{"compound": "CdCu3O4", "space_group": "R-3m", "method": "vdW-DF", "computed band gap E_g [eV]": 0.00}
{"compound": "Mn2Co3NiAu2N", "space_group": "Fmm2", "method": "r²SCAN+rVV10", "magnetization M [μ_B/atom]": 1.43}
{"compound": "HgTe", "space_group": "Pnma", "method": "rev-vdW-DF2", "average volume per atom [A^3/atom]": 33.3, "observed": "HgTe (F-43m): volume = 33.70 Å³/atom (diffraction)"}
{"compound": "Al5IrCo4", "space_group": "P4/mmm", "method": "DFT (PBEsol)", "remark": "doubtful", "magnetization M [μ_B/atom]": 0.01}
{"compound": "Bi2PS", "space_group": "R-3m", "system": "on the lattice of Bi2AsS", "method": "AM05", "remark": "doubtful", "D(E) averaged from about 0.2 eV below to about 0.2 eV above E_F [states/eV per atom]": 0.523}
{"compound": "Zn3Cd3S2Se4", "space_group": "Pm", "system": "+1.6% biaxial strain in the (001) plane", "method": "DD-r²SCANH", "computed band gap E_g [eV]": 1.97}
{"compound": "Mg4Sr4Ba", "space_group": "I4/mmm", "method": "SevenNet-l3i5 (machine-learned potential)", "remark": "doubtful: it relaxed to a cell whose proportions differ from the given one's by over 8%", "VRH shear modulus G [GPa]": 6.18, "Hill-averaged Young's modulus [GPa]": 16.38, "C11 [GPa]": 17.72, "C12 [GPa]": 13.99, "C13 [GPa]": 14.20, "C33 [GPa]": 22.08}
{"compound": "MgCaSrSi7", "space_group": "P-4m2", "system": "on the lattice of SrCaMgGa7", "method": "r2SCAN meta-GGA", "mean nearest-neighbor separation [angstrom]": 2.667, "mean radius of the first coordination shell around the silicon site [angstrom]": 2.567}
{"compound": "AlCr2Ta2C3", "space_group": "P6_3/mmc", "method": "MGGAC", "D(E) averaged from about 0.4 eV below to about 0.4 eV above E_F [states/eV per atom]": 0.222, "spin polarization P close to the Fermi level [%]": -9.70, "max. atomic spin moment m_s [μ_B]": 1.886}
{"compound": "Sn5C4O", "space_group": "Immm", "method": "HSE06 hybrid DFT", "average volume per atom [A^3/atom]": 13.7}
{"compound": "Cu3TlSe2", "space_group": "C2/m", "system": "+3% biaxial strain in the (001) plane, other dimensions held", "method": "HSE06 hybrid DFT", "computed smallest direct gap [eV]": 1.158, "ΔE vs. the undeformed cell [meV atom⁻¹]": 8.932, "mean in-plane stress (negative in compression) [GPa]": 2.154}
{"compound": "VTiS2", "space_group": "P312", "method": "r2SCAN meta-GGA", "D(E) averaged from about 0.4 eV below to about 0.4 eV above E_F [states/eV per atom]": 0.725, "energy relative to the ordered P-31m structure [meV atom⁻¹]": -3.668}
{"compound": "L12 PtNi3", "space_group": "Pm-3m", "method": "r2SCAN meta-GGA", "C44 [GPa]": 110.0, "max. atomic spin moment m_s [μ_B]": 0.825, "Hill-averaged Poisson ratio": 0.319, "v_L (polycrystal) [km s⁻¹]": 5.206, "isotropic aggregate V_S [km s⁻¹]": 2.686, "Debye temperature from elastic wave velocities [K]": 392.2}
{"compound": "Al3CuRh4", "space_group": "Pmmm", "system": "at 1.5 GPa", "method": "DFT (PBEsol)", "unit cell dimension a [angstrom]": 2.958, "lattice parameter b [angstrom]": 4.170, "cell length c [angstrom]": 8.349, "density [g/cm3]": 8.967, "mean nearest-neighbor separation [angstrom]": 2.532}
{"compound": "Ga2SeS", "space_group": "P2/m", "system": "+1% uniaxial strain along [010], other dimensions held", "method": "HSE06 hybrid DFT", "computed band gap E_g [eV]": 2.22}
{"compound": "FeCo2Ni", "space_group": "I-4m2", "method": "HSE06 hybrid DFT", "magnetization M [μ_B/atom]": 1.87}